Task: estimate the PBEsol result for NbPSe (Immm, #71).
Answer: formation energy -0.82 eV per atom

Q: What does PBEsol give for the neutral antimony vacancy (V_Sb) in cubic gallium antimonide (32-atom cell, Sb-rich growth conditions) (remark: doubtful)?
A: The defect formation energy is 2.63 eV.

Q: What does r²SCAN give for the neutral oxygen vacancy (V_O) (next to 2 Ti) in ordered Hf0.5Ti0.5O2 (Pmc2_1, #26) (supercell size: 24 atoms, reference: pure elements)?
A: The defect formation energy is 6.16 eV.

Task: estimate the LDA result for alpha-tungsten.
Answer: N(E) within ~0.4 eV of EF 0.504 states/eV per atom, direction-averaged Drude plasma frequency 7.662 eV and direction-averaged ρλ 8.029 10⁻¹⁶ Ω m²
As measured, it has a plasma energy of 6.2 eV (295 K, Drude fit). As measured, W (Im-3m) has a product of resistivity and mean free path of 10.1 10⁻¹⁶ Ω m² (film, by Fuchs' model, Fuchs-Sondheimer fit of resistivity against thickness).

Task: estimate the AM05 result for the (11-20) InCu2Sb surface (P-6m2, #187) (10.5 Å thin film).
Answer: N(E) within ~0.2 eV of EF 0.410 states/eV per atom

Q: What does MACE-MPA-0 (machine-learned potential) give for a neutral silicon antisite on the tin site (Si_Sn) in ordered Sn0.2Si0.8C (R3m, #160) (supercell size: 40 atoms, reference: pure elements)?
A: The defect formation energy is -2.63 eV.

Task: estimate the PBEsol result for AuBe (P2_13, #198).
Answer: unit cell dimension a 4.657 angstrom
In experiments on it, a = 4.67 Å (β, FeSi type (B20)).

Q: What does PBEsol give for Ti2NbVO8 (Immm, #71) (remark: doubtful: it includes the strain energy of another functional's geometry)?
A: The enthalpy of mixing ΔH_mix from the Cmmm end members TiVO4 and TiNbO4 is -29.21 meV per atom.

Task: estimate the r²SCAN result for InAl2GaO6 (R3).
Answer: unit cell dimension a 5.008 angstrom and lattice parameter c 13.33 angstrom

Task: estimate the r2SCAN+D3(BJ) result for a nanosheet of 4H-cadmium iodide (P6_3mc, #186) (2-layer slab).
Answer: mean NN distance 3.002 angstrom, thickness between the outermost atoms 10.39 angstrom and mean interlayer d-spacing 6.942 angstrom

Task: estimate the PBEsol result for Zn2Al3 (C2/m, #12).
Answer: N(E) within ~0.4 eV of EF 0.345 states/eV per atom

Task: estimate the PBEsol result for the neutral silicon vacancy (V_Si) in ordered Ge1.5Si1.5N4 (R3, #146) (cell size N_atoms = 28).
Answer: average nearest-neighbor outward relaxation at the defect site 0.152 angstrom and greatest distance moved by any host atom 0.281 angstrom

Q: What does PBE give for neutral interstitial oxygen (O_i) in rutile tin dioxide (P4_2/mnm, #136) (24-atom cell, Sn-rich growth conditions)?
A: The defect formation energy is 4.90 eV.

Task: estimate the r²SCAN result for the neutral potassium vacancy (V_K) in KHg2 (Imma, #74) (cell size N_atoms = 24).
Answer: N(E) within ~0.4 eV of EF 0.452 states/eV per atom

Q: What does PBE give for the (010) Sn3GeSi2 surface (Imm2, #44) (4.3 Å slab, dangling bonds saturated with H)?
A: The excess energy per unit surface area vs. the bulk and free H2 molecules is 0.313 J/m^2.

Task: estimate the PBE result for YScN2 (P4/nmm, #129) (remark: without LO-TO splitting).
Answer: highest phonon wavenumber at q = 0 (without LO–TO splitting) 598 cm⁻¹

Task: estimate the HSE06@PBE result for the (110) surface of Na2HgO2 (I4/mmm) (9.8 Å film).
Answer: VBM depth below vacuum 6.15 eV

Q: What does PBEsol give for the (11-20) ordered Sn0.25Si0.25Ge0.5 surface (P3m1, #156) (4.1 Å slab, dangling bonds saturated with H)?
A: The EA is 2.92 eV.

Task: estimate the MACE-MPA-0 (machine-learned potential) result for a neutral O vacancy (3-fold site) in HfSnSiGeO8 (I-4m2) (24-atom cell, from the pure elements).
Answer: defect formation energy 3.63 eV

Q: What does HSE06 give for a (001) film of SrSi2 (about 8 Å thick, with Ga for the outermost Si)?
A: The work function Φ is 3.17 eV.

Q: What does PBE give for the (010) HfZr2MoC4 surface (Cm, #8) (4.9 Å thin film)?
A: The work function Φ is 3.61 eV.

Task: estimate the PBEsol result for the (110) TiTaSi4 surface (C2/m, #12) (3.4 Å thin film).
Answer: N(E) within ~0.2 eV of EF 0.827 states/eV per atom

Task: estimate the PBEsol result for Sc2AsPO8 (I-4m2, #119).
Answer: polycrystalline longitudinal sound velocity 8.018 km s⁻¹, aggregate shear-wave velocity VS 4.318 km s⁻¹ and Debye characteristic temperature from elastic data 644.3 K

Q: What does PBE give for Br substituting for Se (site 1 of 2) in Zn3SSe2 (P3m1) (1 in 8)?
A: The substitutional energy is 1.33 eV.